Computed values

| Formula | Space group | observed | Method | Remark | Mean density of states in a window of roughly ±0.4 eV centred on E$_{F}$ [states/eV per atom] | Spin polarisation near the Fermi level [%] | Maximum site-projected spin moment [μ_B] |
|---|---|---|---|---|---|---|---|
| Mn$_{3}$Ga | P2$_{1}$/m, #11 | Mn3Ga (I4/mmm): ordered moment = 3 μB (powder, for Mn, neutron diffraction) | r2SCAN | doubtful: the cell isn't fully relaxed | 0.748 | 2.25 | 3.727 |